Computed values

Crystal  Symmetry  System  Functional  Remark  Result  experimental value
InAl₆P₅As₂  Imm2  -  GGA-PBEsol  -  unit-cell parameter a 3.948 Å; b 3.955 Å; lattice parameter c 39.07 Å; density ρ 3.165 g cm⁻³; mean nearest-neighbour distance 2.401 Å  -
zincochromite (ZnCr₂O₄)  -  FM  revPBE  -  net magnetization 0.9 μB per atom  -
4H-ZnS  P63mc  -  r²SCAN  -  total energy with respect to the P3m1 structure 0.85 meV atom⁻¹  -
CuBr  Fm3̄m  -  LDA  -  G_Hill 19.03 GPa; polycrystalline Young's modulus (Hill) 52.89 GPa; elastic modulus C11 110.9 GPa; elastic modulus C12 64.13 GPa; elastic modulus C44 16.57 GPa; νH 0.390  -
K₂MgNiF₆  P4/mmm  -  r²SCAN  -  max. atomic spin moment ms 1.740 Bohr magnetons  -
CaVS3  P4mm  spins alternating (001) planes  GGA-PBE  doubtful  energy difference E − EFM (reference initialized as FM) 18.06 meV per V atom  -
SrTiO3  R3m  -  MACE-MPA-0+D3(BJ) (machine-learned potential)  -  mean atomic volume 12 Å^3/atom  SrTiO3 (Pm-3m): volume 11.91 Å³/atom (diffraction)
HfSSe  P2/m  -  optB88-vdW  -  mean atomic volume 24 Å^3/atom  -
LaCuOS  P4/nmm  -  GGA-PBEsol  -  mean atomic volume 16 Å^3/atom  volume 17.00 Å³/atom (diffraction)
ordered NiGe₀.₅Si₀.₅  Pmn2₁  -1% equibiaxial strain in (010)  GGA-PBEsol  -  mean atomic volume 12 Å^3/atom  -
ordered W₀.₅Mo₀.₅Se₃  P4mm  -  GGA-PBE  doubtful  near-Fermi-level density of states (DOS, window half-width ≈ 0.2 eV) 0.341 states/eV per atom  -
TlInBi₂  P4/mmm  -  SCAN  doubtful  average Fermi velocity 6.522 10⁵ m/s  -
GeHfO₄  P2₁/c  -  r²SCAN  -  bulk elastic modulus 233 GPa  GeHfO4 (I41/a): bulk modulus 242 GPa (high-pressure angle-dispersive powder X-ray diffraction)
RuCoAl2  I4/mmm  +2% uniaxial strain along [100], other dimensions held  PW91  doubtful  near-Fermi-level density of states (DOS, window half-width ≈ 0.2 eV) 0.546 states/eV per atom  -
L12-ordered PtFe₃  -  -  r²SCAN+rVV10  -  net magnetization 2.3 μB per atom  saturation moment per atom 2.15 μB
ordered ZnS₀.₅Se₀.₅  P4̄m2  +2.4% equibiaxial strain in (110)  PET-OMat-S+D3(BJ) (machine-learned potential)  without LO-TO splitting  maximum zone-center phonon frequency (no LO-TO splitting) 281 cm-1  -
hexagonal-diamond Ge  P63/mmc  +1% uniaxial strain along [11-20], other dimensions held  LDA  -  strain energy Es 1.005 meV atom⁻¹; axial stress under uniaxial loading (tensile positive) 1.472 GPa  -
Hf₆CN₅  C2/m  -  r²SCAN  doubtful: it includes the strain energy of another functional's geometry  formation energy from the elements -1.9 eV per atom  -
Na₂PdC₂  P3̄m1  +2% equibiaxial strain in (0001)  GGA-PBEsol  -  mean atomic volume 19 Å^3/atom  -
K3TaO8  I-42m  -0.75% biaxial strain in the (001) plane  WC  -  effective mass of electrons 1.54 m₀  -
ZrMoSeSTe₂  P3m1  -  LDA  -  near-Fermi-level density of states (DOS, window half-width ≈ 0.2 eV) 0.528 states/eV per atom  -
trigonal Te  P3221  -1% uniaxial strain along [1-100]  r²SCAN+D4  -  mean atomic volume 34 Å^3/atom  unstrained Te (P3121): volume 34.00 Å³/atom (diffraction)
GeSi₃C₃Sn  Cm  uniaxial [100] strain of +1%  GGA-PBEsol  -  strain energy Es 1.073 meV atom⁻¹; axial stress under uniaxial loading (tensile positive) 2.579 GPa  -
IrWO₅  Amm2  -  SevenNet-l3i5 (machine-learned potential)  -  minimum optical phonon frequency ω_min at the Γ point (imaginary modes negative) 64.52 cm-1  -
purple plague (Al2Au)  Fm-3m  -  LDA  -  near-Fermi-level density of states (DOS, window half-width ≈ 0.2 eV) 0.299 states/eV per atom; average Fermi velocity 11.04 10⁵ m/s  -
ReSeTe  P3̄m1  -  r²SCAN  doubtful: it includes the strain energy of another functional's geometry  formation energy from the elements 0.1 eV per atom  -
Pt₃NiGeSi₃  Pm  -  revTPSS  doubtful: it includes the strain energy of another functional's geometry  formation energy from the elements -0.6 eV per atom  -
cubic CsPbBr₃  -  uniaxial [111] strain of +1.6%  MACE-MPA-0 (machine-learned potential)  -  strain energy Es 0.407 meV atom⁻¹; axial stress under uniaxial loading (tensile positive) 0.186 GPa  -
In₃GaAsSb₃  Pmm2  uniaxial [010] strain of -0.8%  PET-OMat-S (machine-learned potential)  -  strain energy Es 0.396 meV atom⁻¹; axial stress under uniaxial loading (tensile positive) -0.476 GPa  -
In2NSb  R3m  -  GGA-PBE  -  density ρ 6.106 g cm⁻³; mean nearest-neighbour distance 2.375 Å; unit-cell parameter a 3.971 Å; lattice parameter c 21.83 Å; average Sb-site bond length (4 nearest neighbors) 2.847 Å  -
RbK2NiF6  I4/m  -  PBE+U  -  formation energy from the elements -2.6 eV per atom  -
orthorhombic MgGeN₂  -  +3% equibiaxial strain in (100)  PET-MAD-S 1.6 (machine-learned potential)  -  mean atomic volume 12 Å^3/atom  -